Benchmark for Na4Li5(BO3)3 (C2/c)

### Density
| source | value | notes |
|---|---|---|
| r²SCAN | 2.41 g/cm³ | calculated |
| lab | 2.397 g/cm³ | single crystal, X-ray density, X-ray diffraction |
| lab | 2.37 g/cm³ | single crystal, directly measured density |

### Volume
| source | value | notes |
|---|---|---|
| r²SCAN | 9.96 Å³/atom | calculated |
| lab | 10.00 Å³/atom | diffraction |